Simulation summary

According to DD-PBE0, InAlBP3 (space group Cm) (+2.4% uniaxial strain along [010]) has a calculated E$_{gap}$ of 1.05 eV.
At the r2SCAN+D3(BJ) level, Ta2CTe2 (space group R-3m) shows a ρ$_{calc}$ of 10.48 g cm⁻³, an avg. NN distance r$_{NN}$ of 2.478 Å, a length of lattice vector a of 3.416 Å, a unit-cell parameter c of 29.58 Å and an average of the 3 shortest interatomic distances from the Te site of 2.811 Å.
According to r²SCAN, ordered CdS$_{0.2}$Se$_{0.8}$ (space group #160) has a CBM effective mass of 0.10 m_e.
According to PBEsol, TiZnBi (space group #139) (strained +3.6% in shear between [110] and [001]) (remark: without LO-TO splitting) has a highest optical phonon frequency at Γ of 264 cm-1.
According to rev-vdW-DF2, ordered TaGe$_{0.25}$Si$_{1.75}$ (space group #99) has an E$_{form}$ of -0.35 eV atom⁻¹.
At the PBEsol level, Cs$_2$Li$_2$Cd$_2$Se$_3$S (space group #5) shows a speed of sound (shear waves, polycrystal) of 1.780 km s⁻¹ and a Debye temperature from elastic constants of 196.6 K.
According to mBEEF, Mg$_3$Pd$_3$Zn$_2$ (space group #71) has a volume of 15.2 Å3/atom.
At the rVV10 level, SO$_2$ (space group #135) shows a volume of 14.3 Å3/atom. As measured, SO2 (Aea2) has a volume of 18.45 Å³/atom (143 K, diffraction).
According to PET-OMat-S+D3(BJ) (machine-learned potential), ordered AlP$_{0.5}$Sb$_{0.5}$ (space group #26) ((001) in-plane biaxial strain of +0.5%) has a volume of 24.5 Å3/atom.
At the PBEsol level, Cd4S2SeTe (space group I-4m2) (at 1.5 GPa) shows a volume of 21.8 Å3/atom.
According to SevenNet-l3i5 (machine-learned potential), In$_4$AlPSb$_4$ (space group #160) has an isotropic shear modulus μ (Hill approximation) of 14.42 GPa, a Young's modulus (Voigt–Reuss–Hill average) of 38.72 GPa, an elastic stiffness coefficient c$_{11}$ of 58.84 GPa, an elastic stiffness coefficient c$_{12}$ of 32.18 GPa, an elastic stiffness coefficient c$_{13}$ of 27.67 GPa and an elastic stiffness coefficient c$_{33}$ of 76.14 GPa.
At the GFN1-xTB (tight binding) level, Pb3SnSe3Te (space group R3m) (remark: without LO-TO splitting) shows a highest optical phonon frequency at Γ of 198 cm-1.